First-principles data

crystal & space group & system & method & remark & mean atomic volume [A^3/atom] & lab value \\
\hline
TiWAl & Fmm2, orthorhombic & -2.4% uniaxial strain along [010] & PBE & - & 15.9 & - \\
ZrWO$_5$ & Pm, monoclinic & - & PET-OMat-S (machine-learned potential) & - & 14.4 & - \\
TaTiS2Se2 & C2/m & +1.5% biaxial strain in the (100) plane & PBE+D3(BJ) & - & 20.2 & - \\
Zr$_2$HfSe$_6$ & I4/mmm, tetragonal & at 6 GPa & r²SCAN & - & 22.3 & - \\
PtCu$_6$ & R$\bar{3}$m, rhombohedral & -3% biaxial strain in the (0001) plane & EAM (force field) & - & 11.7 & - \\
SrHfCl$_2$ & P$\bar{3}$m1, trigonal & - & PBEsol & - & 20.5 & - \\
InPbSi & P6$_3$/mmc, hexagonal & - & PBEsol & - & 23.8 & - \\
ScLuAl$_2$O$_6$ & I$\bar{4}$2m, tetragonal & - & MACE-MPA-0 (machine-learned potential) & - & 9.7 & - \\
MnFeCo$_3$Ni$_3$ & P$\bar{4}$m2, tetragonal & - & SevenNet-0 (machine-learned potential) & - & 11.0 & - \\
MoZr$_2$Se$_6$ & C2/m, monoclinic & - & rVV10 & not the ground state & 24.2 & - \\
TaWMo$_2$S$_8$ & P$\bar{6}$m2, hexagonal & - & PBE+D3(BJ) & - & 17.7 & - \\
Mg2SSe & P-4m2 & +2% biaxial strain in the (001) plane & PBE & - & 25.8 & - \\
LiAg$_3$ & I4/mmm, tetragonal & +0.5% biaxial strain in the (001) plane & PBE & - & 17.2 & - \\
Mg2MnVO6 & P4/mmm & - & PBE & - & 10.4 & - \\
Sr$_3$P$_4$ & Fdd2, orthorhombic & - & PET-OMAD-S (machine-learned potential) & - & 25.0 & volume = 25.90 Å³/atom (diffraction) \\
Hf$_5$ZrN$_6$ & C2/m, monoclinic & -1% biaxial strain in the (001) plane & PET-OMAD-S (machine-learned potential) & - & 11.3 & - \\
Cu$_2$Ga$_2$SSe$_3$ & C2, monoclinic & - & PBE & - & 21.9 & - \\
HfRuV$_2$S$_8$ & P2/m, monoclinic & - & MACE-MPA-0 (machine-learned potential) & - & 17.7 & - \\
PbSi$_2$Ge$_3$ & I$\bar{4}$m2, tetragonal & - & LDA & - & 24.0 & - \\
Cd$_3$Zn$_3$TeS$_2$Se$_3$ & P31m, trigonal & - & PET-OMat-S (machine-learned potential) & - & 26.4 & - \\
hexagonal Ni$_2$In & P6$_3$/mmc, hexagonal & - & PBE & - & 14.2 & volume = 13.56 Å³/atom (diffraction) \\
vacancy-ordered double perovskite cesium hexachlorotungstate(IV) & Fm$\bar{3}$m, cubic & - & MACE-MPA-0 (machine-learned potential) & - & 33.8 & volume = 29.87 Å³/atom (293 K, diffraction) \\
zinc silicon nitride & R3m, rhombohedral & -2.4% biaxial strain in the (0001) plane & PBEsol & - & 10.1 & - \\
GaSn$_{11}$ & Cm, monoclinic & -0.8% biaxial strain in the (001) plane & MACE-MPA-0 (machine-learned potential) & - & 27.4 & - \\